formula, space group, case, functional, remark, result, measured
KTaS3, No. 161, -, PET-OMAD-S+D3(BJ) (machine-learned potential), doubtful; without LO-TO splitting, highest optical phonon frequency at Γ 506 cm⁻¹, -
FePt2Ni, P4/mmm, -, DFT-LDA, doubtful: it includes the strain energy of another functional's geometry, ΔEf -0.13 eV per atom, -
Li2NaAs, Fm-3m, -, DFT-LDA, -, wavenumber of the lowest-lying optical phonon at the Brillouin zone centre (negative if imaginary) 161.3 cm⁻¹; mean electronic dielectric constant ε∞ 7.755; long-wavelength index of refraction (isotropic average) 2.785; refractive index difference ne − no 0.000, -
Cu, Fm-3m, -, EAM (force field), -, isotropic shear modulus μ (Hill approximation) 47.99 GPa; Young's modulus E in the Hill approximation 129.0 GPa; C11 170.1 GPa; C12 121.8 GPa; C44 75.84 GPa; Poisson's ratio (Voigt–Reuss–Hill average) 0.344, "shear modulus = 48.3 GPa (fcc), Young's modulus = 125 GPa (fcc), C11 = 168.4 GPa (single crystal, 300 K, adiabatic), C12 = 122.5 GPa (fcc, single crystal, listed beside 0 K calculations), C44 = 75.4 GPa (at room temperature, by averaging published measurements, on single crystals), Poisson's ratio = 0.36 (>99.95% purity)"
CoZnO2, No. 156, -, DFT (r2SCAN), not the ground state; doubtful: it includes the strain energy of another functional's geometry, ΔEf -1.38 eV per atom, -
Zn2PBr, No. 160, -, DFT-LDA, -, isotropic shear modulus μ (Hill approximation) 17.15 GPa; Young's modulus E in the Hill approximation 45.79 GPa; C11 107.0 GPa; C12 52.55 GPa; C13 17.01 GPa; C33 61.18 GPa, -
Sr3HfZrO7, No. 107, -, HSE03, -, theoretical direct band gap 4.867 eV, -
Co, Fm-3m, -, MEAM (force field), -, isotropic shear modulus μ (Hill approximation) 88.49 GPa; Young's modulus E in the Hill approximation 230.6 GPa; C11 279.9 GPa; C12 152.4 GPa; C44 110.2 GPa, "Young's modulus = 199.7 GPa (β (fcc), 298 K), C11 = 225 GPa (298 K), C12 = 160 GPa (298 K), C44 = 92 GPa (298 K); Co (P63/mmc): shear modulus = 76.532 GPa"
In2GaPSb2, No. 44, -, DFT (PBE), -, volume 30.6 Å3/atom, -
Si5Ge3Sn2, No. 160, (0001) in-plane biaxial strain of -0.75%, r2SCAN+rVV10, -, theoretical bandgap 0.00 eV, -
orthorhombic FeS2, -, -, DFT-LDA, -, volume 12.9 Å3/atom, volume = 13.61 Å³/atom (diffraction)
W4S3Se5, No. 156, (0001) in-plane biaxial strain of +1%, HSE06@PBE, -, theoretical bandgap 0.95 eV, -